CrOCl [Pmmn] / rev-vdW-DF2 / isotropic modulus of rigidity: 29.6 GPa / isotropic Young's modulus: 72.3 GPa / isotropic Poisson's ratio: 0.220 / c11: 146 GPa / c12: 27.0 GPa / c13: 14.2 GPa
CsLiSO4 [Pnma] / DFT (r2SCAN) / volume per atom: 16 Å³ per atom; vs expt.: volume = 16.19 Å³/atom (diffraction)
Heusler Ni2VSn [Fm-3m] / HSEsol / local spin moment on V: 1.95 μB
rock-salt AgBr [Fm-3m] / r2SCAN+rVV10 / TO(Γ) frequency: 91.7 cm-1; vs expt.: zone-centre TO phonon = 79.6 cm⁻¹ (rock-salt)
BaHgSe2 [Pmc21] / AM05 / volume per atom: 31 Å³ per atom; vs expt.: volume = 30.76 Å³/atom (153 K, diffraction)
hexagonal perovskite Ba5Nb4O15, structure relaxed at the r²SCAN level / G0W0 from r2SCAN / calculated band gap: 4.5 eV; vs expt.: band gap = 3.85 eV (layered perovskite)
KTaO3 [Pm-3m] / optB86b-vdW / sound velocity, longitudinal: 7.30 km/s / transverse speed of sound: 4.30 km/s / Debye temperature θ_D: 600 K; vs expt.: Debye temperature = 594 K (cubic perovskite, from elastic constants, low-temperature limit)
Cs2AgBiBr6 [Fm-3m] / PBE0 / calculated minimum vertical gap between the valence and conduction bands: 3.89 eV; vs expt.: Cs2AgBiBr6 (Fm-3m): smallest direct gap = 2.5 eV (film, optical absorption)
lithium nitride (Li3N) [P6/mmm], structure relaxed at the r²SCAN level / DD-RSH-CAM / calculated band gap: 2.7 eV; vs expt.: band gap = 2.2 eV (300 K)
barium gadolinium zinc oxide (BaGd2ZnO5) [Pnma] / B3LYP / volume per atom: 15 Å³ per atom; vs expt.: volume = 14.36 Å³/atom (diffraction)
alpha-KNO3 [Pnma] / PBE0 / calculated minimum vertical gap between the valence and conduction bands: 5.91 eV
C15 LaRu2 [Fd-3m] / DFT (r2SCAN) / cohesive energy: 5.61 eV/atom
orthorhombic TbMnO3 / vdW-DF-cx (remark: without LO-TO splitting) / highest optical phonon frequency at Γ: 633 cm-1; vs expt.: highest zone-centre phonon = 644.4 cm⁻¹ (orthorhombic perovskite, single crystal, 300 K, far-infrared reflectivity)
monoclinic Na3AlF6 / HSEsol / optical dielectric constant: 1.82
cesium mercury selenide (Cs2HgSe2) [Pbam] / r2SCAN0 / E_form: -1.1 eV/atom
tarapacaite (K2CrO4) / optB88-vdW / calculated band gap: 2.9 eV
CdCl2-type NiCl2 / revPBE (remark: it relaxed far from the starting structure) / unit-cell parameter a: 3.540 angstrom / c: 23.718 angstrom; vs expt.: a = 3.465, c = 17.304 Å (single crystal, single-crystal X-ray diffraction)
cesium silver titanium sulfide (Cs2Ag2TiS4) [P4_2/mcm] / DFT (r2SCAN) / unit-cell parameter a: 6.060 angstrom / c: 13.798 angstrom; vs expt.: a = 6.024, c = 13.566 Å (153 K, X-ray diffraction)
mullite-type BiMn2O5 / r2SCAN, with HSE06's ε∞ / static ε_r: 26
eulytine-type Bi4Ge3O12, structure relaxed at the r²SCAN level / DD-r2SCANH with spin-orbit coupling / calculated band gap: 5.4 eV; vs expt.: band gap = 4.1 eV (eulytite, 298 K, approximate)
CdCl2-type NiI2 [R-3m] / DFT (PBE) (remark: in its own antiferromagnetic order) / magnetization M: 0.0 μ_B/atom
L21 Ru2VGe / hybrid DFT (HSE06) / local spin moment on V: 1.10 μB
LiCaAlF6 (LiCAF) / PBE+D3 / E_form: -3.6 eV/atom
vacancy-ordered double perovskite Cs2TeI6 / DFT (r2SCAN) / volume per atom: 47 Å³ per atom
Hf-Au compound HfAu [P4/nmm] / AM05 / volume per atom: 19 Å³ per atom
FeSb2O4 [P4_2/mbc] / revPBE+D3 (remark: D3 may have made this false; without LO-TO splitting) / highest optical phonon frequency at Γ: 691 cm-1; vs expt.: highest zone-centre phonon = 709 cm⁻¹ (polarised Raman)
xenotime YPO4 [I41/amd] / PBE+D3 (remark: the highest polar mode's) / TO(Γ) frequency: 1026 cm-1
rhodium silicide (RhSi) [P2_1/c] / hybrid DFT (HSE06) / E_form: -1.0 eV/atom; vs expt.: RhSi (P213): formation enthalpy = -122.17 kJ/mol
WOF4 [P-1] / SCAN / volume per atom: 14 Å³ per atom; vs expt.: WOF4 (C2/m): volume = 14.86 Å³/atom (diffraction)
argyrodite-type Ag7AsS6 / revPBE+D3 / unit-cell parameter a: 10.284 angstrom; vs expt.: a = 10.475 Å (diffraction)
Mg2Si [Fm-3m] / DFT (r2SCAN) (remark: without LO-TO splitting) / highest optical phonon frequency at Γ: 284 cm-1; vs expt.: highest zone-centre phonon = 266.9 cm⁻¹ (300 K, infrared-active TO mode)
alpha-BaZn2As2 [Pnma] / vdW-DF3-opt2 / E_form: -0.7 eV/atom